Calculated properties

Within r²SCAN, a Ga-for-Cu substitution in Rb2CuCl2Br2 (space group P2_1/c, No. 14) (substituted fraction x = 1/4) (remark: doubtful) is found to have a theoretical largest energy gap near the Fermi level of 1.681 eV. In experiments on undoped Rb2CuCl2Br2 (Cmce), the optical gap is 1.88 eV (powder, called the band gap by the source).
Within PET-OMat-S (machine-learned potential), a (10-10)-oriented surface of Mg4Pt2PdAu (space group R-3m, No. 166) (6.5 Å thick film) is found to have a surface energy of 1.21 J/m^2.
Within AM05, the (110) surface of NiAu4Zn3 (space group P4/mmm) (4.4 Å film) is found to have an E_vac − E_F of 4.73 eV.
Pd2AgCu3 (space group P4/mmm, No. 123) was studied in PET-OMat-S (machine-learned potential), where its single-crystal elastic constant C44 equals 83.54 GPa and its Hill-averaged Poisson ratio equals 0.381.
Within r²SCAN, a neutral missing Y atom (16-fold site) in Y2Rh5P2 (space group P4/mmm, No. 123) (calculated in a cell of 36 atoms) is found to have a density of states N(E) averaged over approximately E_F ± 0.4 eV of 0.500 states/eV per atom.
A neutral N interstitial in HfTi5Nb2N8 (space group I4/mmm) (32-atom cell) was studied in N12, where its density of states N(E) averaged over approximately E_F ± 0.4 eV equals 0.424 states/eV per atom.
Ca4IrO6 (space group R-3c, No. 167) was studied in TM, where its largest local magnetic moment (spin contribution) equals 0.594 μB. Experiment gives it an ordered moment of 0.42 μB (for Ir, taking the moments' arrangement from a calculation, at 4 K, by neutron diffraction, on a powder).
A neutral Li interstitial in EuCl2 (space group Pnma) (24-atom cell, Eu-rich) was studied in r²SCAN, where its formation energy equals 1.40 eV.
Hf2GeN (space group P6_3/mmc, No. 194) was studied in PET-MAD-S 1.6 (machine-learned potential), where its single-crystal elastic constant C44 equals 154.7 GPa, its Hill-averaged Poisson ratio equals 0.251, its v_L (polycrystal) equals 5.229 km s⁻¹, its polycrystalline transverse sound velocity equals 3.016 km s⁻¹ and its Debye temperature from elastic constants equals 400.9 K.
A (0 1 0)-oriented surface of Ba2ZnAl2 (space group Immm, No. 71) (13.7 Å thick film) was studied in r²SCAN, where its E_vac − E_F equals 3.09 eV.
Within GGA-PBEsol, a (11-20)-oriented surface of LiNbO3-type LiUO3 (8.1 Å thick film) is found to have a magnetic moment of 0.20 μB/atom.
Within r²SCAN, a sheet of BiScTe3 (space group R3m) (1 layer) (remark: doubtful) is found to have an EA of 4.69 eV.
Within r²SCAN, a neutral Ti antisite on the Zr site (site 2 of 2) in Zr2Ti2CrN5 (space group R3m, No. 160) (calculated in a cell of 40 atoms) is found to have a mean radial displacement of the defect's first coordination shell (positive outward) of -0.061 angstrom and a max. displacement of host atoms of 0.069 angstrom.
A neutral missing Sb atom in Au4GaSnSb2 (space group I4/mmm, No. 139) (calculated in a cell of 32 atoms) was studied in r²SCAN, where its density of states N(E) averaged over approximately E_F ± 0.4 eV equals 0.422 states/eV per atom.
Within LAK, a neutral missing S atom (site 2 of 5) in Mg2Pb4S5Se (space group Pmm2, No. 25) (calculated in a cell of 24 atoms) (remark: doubtful) is found to have a theoretical largest energy gap near the Fermi level of 0.607 eV.
A neutral Se antisite on the W site (next to 4 S and 2 Se) in W2S3Se (space group Imm2, No. 44) (24-atom supercell, referenced to the pure elements) was studied in PET-OMat-S+D3(BJ) (machine-learned potential), where its formation energy equals 5.35 eV.
Within r2SCAN+D3(BJ)+SOC, In4SnTe5 (space group I4/mmm, No. 139) (remark: doubtful: it includes the strain energy of another functional's geometry) is found to have an E_form of -0.35 eV/atom.
Within r²SCAN, the neutral B interstitial in V2Al (space group I4/mmm, No. 139) (calculated in a cell of 27 atoms) is found to have a density of states N(E) averaged over approximately E_F ± 0.4 eV of 0.801 states/eV per atom.
Within HSE03, the (100) surface of La2Cu2O5 (space group Pbam) (5.4 Å film) is found to have a density of states N(E) averaged over approximately E_F ± 0.2 eV of 0.411 states/eV per atom.
A neutral missing Ga atom (next to 2 As and 2 P) in InGa2PAs2 (space group Cm, No. 8) (calculated in a cell of 36 atoms) was studied in r2SCAN+D3(BJ), where its theoretical largest energy gap near the Fermi level equals 0.853 eV and its theoretical HOMO-LUMO gap equals 0.000 eV.
Ba3ZnInGe2 (space group C2/c, No. 15) was studied in SOGGA (remark: doubtful: it includes the strain energy of another functional's geometry), where its E_form equals -0.47 eV/atom.
HfZrS3Se (space group C2/m, No. 12) was studied in MGGAC, where its theoretical electronic band gap equals 1.32 eV.
Within rev-vdW-DF2, LaPt2Ag3 (space group P6/mmm, No. 191) is found to have a density of states N(E) averaged over approximately E_F ± 0.4 eV of 0.348 states/eV per atom.
Within r²SCAN, a (1 1 0)-oriented surface of Ir2CuZn (space group P4mm, No. 99) (5.7 Å thick film) is found to have an average nearest-neighbor distance of 2.566 angstrom, a separation of the film's two opposite outermost atomic planes of 4.111 angstrom and a shortest interatomic distance d_min of 2.493 angstrom.
Within r²SCAN, SrCaNb2O6 (space group I-42m, No. 121) is found to have a lattice constant a of 5.613 angstrom, a unit-cell parameter c of 8.085 angstrom, a theoretical density of 5.338 g/cm³, an average nearest-neighbor distance of 2.132 angstrom and a shortest interatomic distance d_min of 2.021 angstrom.
The (001) surface of La3Pt2Si4 (space group C2/m) (8.3 Å film) was studied in vdW-DF-cx, where its E_vac − E_F equals 3.34 eV.
A neutral Hf-on-Cu antisite in KCuHfS3 (space group Cmcm) (36-atom cell, from the pure elements) was studied in r²SCAN, where its formation energy equals 0.76 eV.
A (1 0 0)-oriented surface of IrRh2Zn (space group I4/mmm, No. 139) (7.6 Å thick film) was studied in optPBE-vdW, where its density of states N(E) averaged over approximately E_F ± 0.2 eV equals 1.207 states/eV per atom.
Within GGA-PBEsol, Sc4In4Te3Se5 (space group Cm) is found to have a mean atomic volume of 26.2 A^3/atom.
Within SOGGA, a Zr-for-Hf substitution in ScHfPt4Al2 (space group P-6m2, No. 187) (substituted fraction x = 1/4) is found to have a substitution energy E_sub of 0.05 eV.
A (010) film of Sc3Sb2Te (about 12 Å thick ({110} on the underlying cubic axes)) was studied in SOGGA, where its density of states N(E) averaged over approximately E_F ± 0.2 eV equals 0.656 states/eV per atom.
Within PET-MAD-S 1.6 (machine-learned potential), KIn2F7 (space group Cmmm, No. 65) is found to have a bulk modulus of 78 GPa.